First-principles data

At the r2SCAN meta-GGA level, tetragonal ScLaSe2 (P4/mmm, #123) shows a crystal density of 5.648 g cm⁻³, a ⟨dNN⟩ of 2.924 angstrom, a lattice constant a of 4.146 angstrom, a c of 5.847 angstrom and an average distance from the La site to its 6 nearest neighbors of 2.929 angstrom.

At the PET-MAD-S 1.6 (machine-learned potential) level, hexagonal BaLiSb (P6_3/mmc, #194) shows a formation energy from the elements of -1.16 eV/atom.

According to r2SCAN-L, tetragonal SnAu2Ti (P4/mmm, #123) has a volume of 18.6 A^3/atom.

According to DFT (PBEsol), trigonal AcLi2NaP2 (P-3m1, #164) (biaxially strained by -1.5% in the (0001) plane) (remark: doubtful) has a static dielectric constant ε0 of 24.7.

According to HSE06 hybrid DFT, trigonal Nb3Ta2CN4 (P3m1, #156) has a formation energy from the elements of -1.09 eV/atom.

At the HSEsol level, trigonal Nb2TiCN2 (P-3m1, #164) shows an electronic density of states near the Fermi level (within about 0.2 eV) of 0.353 states/eV per atom.

According to SevenNet-0 (machine-learned potential), hexagonal AlNbZrC (P-6m2, #187) has a volume of 16.1 A^3/atom.

According to DFT-LDA, Hf3S3SeTe2 (P31m) has a volume of 23.8 A^3/atom.

At the rVV10 level, ZrP2O6F2 (P-3m1) (+3% biaxial strain in the (0001) plane) (remark: without LO-TO splitting) shows a highest optical phonon frequency at Γ of 1056 cm^-1.

According to DFT (PBEsol), quaternary Heusler SnNiCoMn (F-43m, #216) (+1% (001) biaxial strain, out-of-plane dimension fixed) has a lowest zone-center optical phonon frequency (negative if imaginary) of 172.8 cm^-1.

At the TM level, monoclinic Pb3MgS4 (C2/m, #12) shows a hole effective mass (harmonic mean over directions) of 0.250 m0.

At the HSE06 hybrid DFT level, monoclinic Pb2Ge3C (Cm, #8) (at 4 gigapascals) shows a calculated bandgap energy of 0.00 eV.

At the HSE06 hybrid DFT level, orthorhombic Co2IrNi (F222, #22) shows a calculated bandgap energy of 0.00 eV.

At the OFR2 level, orthorhombic Zn3PbTe2Se2 (Cmm2, #35) shows a volume of 27.5 A^3/atom.

According to r2SCAN meta-GGA, trigonal Al2B2P3As (P3m1, #156) ([0001], [11-20] shear strain component = +3%) has a lowest zone-center optical phonon frequency (negative if imaginary) of 69.26 cm^-1.

At the PET-OMAD-S (machine-learned potential) level, cubic InY3N (Pm-3m, #221) shows a formation energy from the elements of -1.13 eV/atom.

At the r2SCAN meta-GGA level, tetragonal Cu2SrO2 (I4_1/amd, #141) (remark: without LO-TO splitting) shows a highest optical phonon frequency at Γ of 614 cm^-1.

According to PET-MAD-S 1.6+D3(BJ) (machine-learned potential), tetragonal ZnAuAgSiSe4 (I-4, #82) (remark: without LO-TO splitting) has a highest optical phonon frequency at Γ of 407 cm^-1.

Measurements on TiO2 (P42/mnm) find an exciton binding of 0.004 eV (by wavelength-modulated optical absorption, on a single crystal). Measurements on unstrained TiO2 (phase not stated) find a refractive index of 2.586. At the HSE06+BSE level, orthorhombic TiO2 (Pca2_1, #29) (cell parameters taken from HfO2) shows an EB of the lowest-lying direct exciton of 0.376 eV and a real part of the complex refractive index at 589 nm with excitonic effects of 2.668.

At the PET-OMAD-S (machine-learned potential) level, tetragonal Si5CGe4 (I-4m2, #119) shows a lowest zone-center optical phonon frequency (negative if imaginary) of 75.44 cm^-1.

According to MACE-MPA-0 (machine-learned potential), cubic CoRuHfSc (F-43m, #216) has a formation energy from the elements of -0.57 eV/atom.

At the GFN1-xTB (tight binding) level, trigonal MoTi5N6 (P-3m1, #164) shows a volume of 9.5 A^3/atom.

According to r2SCAN+rVV10, Mn3FeAu2C2 (Pm) (remark: doubtful: it includes the strain energy of another functional's geometry) has a formation energy from the elements of -0.08 eV/atom.

According to DFT (PBEsol), trigonal Zn3Hg3S5Se (P3m1, #156) has a bulk modulus B of 65 GPa.